{"compound": "Ag2In2STe3", "space_group": "No. 5", "system": "pressure: 6 GPa", "method": "PBEsol", "cell volume per atom [A^3/atom]": 26}
{"compound": "SnGe3Se4", "space_group": "No. 47", "method": "r²SCAN", "cell volume per atom [A^3/atom]": 23}
{"compound": "intermetallic Au2Cu2SnBi", "space_group": "No. 65", "method": "PBEsol", "cell volume per atom [A^3/atom]": 19}
{"compound": "Ga5Al2P4Sb3", "space_group": "No. 160", "method": "PBEsol", "cell volume per atom [A^3/atom]": 24}
{"compound": "BaCoRh4P2", "space_group": "Immm", "method": "r²SCAN", "cell volume per atom [A^3/atom]": 16}
{"compound": "SnSc6Te10", "space_group": "R-3m", "system": "+1.5% biaxial strain in the (0001) plane", "method": "r2SCAN+D3(BJ)", "cell volume per atom [A^3/atom]": 31}
{"compound": "C18H12ClN3O3", "space_group": "No. 2", "experiment": "volume 10.51 Å³/atom (293 K, diffraction)", "method": "rVV10", "remark": "doubtful: the cell isn't fully relaxed", "cell volume per atom [A^3/atom]": 10}
{"compound": "Mg2CuGaSe4 (magnesium copper gallium selenide)", "space_group": "No. 82", "system": "pressure: 2 GPa", "method": "HSE06", "cell volume per atom [A^3/atom]": 23}
{"compound": "Bi3SbSe2Te4", "space_group": "Pm", "system": "-1% biaxial strain in the (010) plane", "method": "GFN1-xTB (tight binding)", "cell volume per atom [A^3/atom]": 28}
{"compound": "intermetallic Co2PdNi6", "space_group": "No. 12", "method": "r²SCAN", "cell volume per atom [A^3/atom]": 11}
{"compound": "NbWB2 (niobium tungsten boride)", "space_group": "No. 2", "method": "PET-OMAD-S (machine-learned potential)", "cell volume per atom [A^3/atom]": 11}
{"compound": "HfZr2Pd4As4 (hafnium zirconium palladium arsenide)", "space_group": "No. 6", "method": "r²SCAN", "cell volume per atom [A^3/atom]": 18}
{"compound": "Nb2TiMo", "space_group": "P4/mmm", "system": "-0.5% uniaxial strain along [001]", "method": "PBEsol", "cell volume per atom [A^3/atom]": 17}
{"compound": "Al4SnSiTe2", "space_group": "No. 82", "system": "biaxially strained by +1% in the (001) plane", "method": "PET-OMAD-S+D3(BJ) (machine-learned potential)", "cell volume per atom [A^3/atom]": 27}
{"compound": "Fe2Sb3 (iron antimonide)", "space_group": "No. 167", "system": "biaxially strained by +1.5% in the (0001) plane", "method": "PBEsol", "cell volume per atom [A^3/atom]": 19}
{"compound": "Na2MgGeS4", "space_group": "No. 121", "method": "PET-MAD-S 1.6+D3(BJ) (machine-learned potential)", "cell volume per atom [A^3/atom]": 20}
{"compound": "Pt3ZrTeSe7", "space_group": "No. 156", "method": "GFN1-xTB (tight binding)", "remark": "doubtful: it relaxed to a cell whose proportions differ from the given one's by over 8%", "cell volume per atom [A^3/atom]": 20}
{"compound": "CsClF2", "space_group": "No. 194", "method": "PET-MAD-S 1.6 (machine-learned potential)", "cell volume per atom [A^3/atom]": 30}
{"compound": "Sc7Ni2Te2 (scandium nickel telluride)", "space_group": "No. 44", "system": "uniaxially strained by -1.5% along [100]", "method": "SevenNet-l3i5 (machine-learned potential)", "cell volume per atom [A^3/atom]": 21}
{"compound": "C5As4", "space_group": "R3c", "system": "at 4 GPa", "method": "r2SCAN+rVV10", "cell volume per atom [A^3/atom]": 13}
{"compound": "Sc5AgSe8 (scandium silver selenide)", "space_group": "No. 82", "method": "PBEsol", "cell volume per atom [A^3/atom]": 23}
{"compound": "Al8N4AsP3", "space_group": "No. 8", "method": "r²SCAN", "cell volume per atom [A^3/atom]": 15}
{"compound": "Ba4AsTe2I", "space_group": "I4/mmm", "method": "PBEsol", "cell volume per atom [A^3/atom]": 41}
{"compound": "Ti2Rh", "space_group": "I4/mmm", "system": "at 10 GPa", "method": "PET-OMat-S (machine-learned potential)", "cell volume per atom [A^3/atom]": 15}
{"compound": "In2GaP3 (indium gallium phosphide)", "space_group": "No. 12", "method": "PET-OMat-S (machine-learned potential)", "cell volume per atom [A^3/atom]": 21}
{"compound": "C5H11NO2", "space_group": "No. 14", "system": "pressure: 4 GPa", "experiment": "C5H11NO2 (P21/c) at ambient pressure: volume 8.79 Å³/atom (100 K, diffraction)", "method": "r2SCAN+D3(BJ)", "cell volume per atom [A^3/atom]": 7}
{"compound": "C12H16Cl2CuN4O8", "space_group": "P-1", "experiment": "volume 9.97 Å³/atom (293 K, diffraction)", "method": "r2SCAN+D3(BJ)", "cell volume per atom [A^3/atom]": 9}
{"compound": "K2LiGaF6 (potassium lithium gallium fluoride)", "space_group": "No. 225", "system": "pressure: 7.5 GPa", "method": "r²SCAN", "cell volume per atom [A^3/atom]": 11}
{"compound": "Ti4Mn2Rh4Au2Al3Ga", "space_group": "No. 42", "system": "uniaxially strained by +1.5% along [010]", "method": "PET-OMAD-S (machine-learned potential)", "cell volume per atom [A^3/atom]": 14}
{"compound": "HfFe4Al8", "space_group": "I4/mmm", "system": "at 5 GPa", "method": "HISS", "remark": "doubtful", "cell volume per atom [A^3/atom]": 14}
{"compound": "GeSe2", "space_group": "No. 122", "method": "r²SCAN", "cell volume per atom [A^3/atom]": 28}
{"compound": "Pd3Ni3Ge2Si2", "space_group": "No. 8", "method": "r²SCAN", "cell volume per atom [A^3/atom]": 14}